When Al2W5 (R-3m, no. 166) is calculated with PET-MAD-S 1.6 (machine-learned potential), the average volume per atom is 15.6 A^3/atom. We ran B1WC on copper(I) tetrabromoaluminate (I-4, no. 82) and found that its average volume per atom is 29.1 A^3/atom. When CuAlBr4 (P-42c) is measured, the volume is 29.04 Å³/atom (293 K, diffraction). When CsNa2AsSe4 (I-42m, no. 121) is calculated with DFT-PBEsol, the average volume per atom is 31.4 A^3/atom. When PbTe3 (P4/nmm, no. 129) is calculated with SG4, the average volume per atom is 31.7 A^3/atom.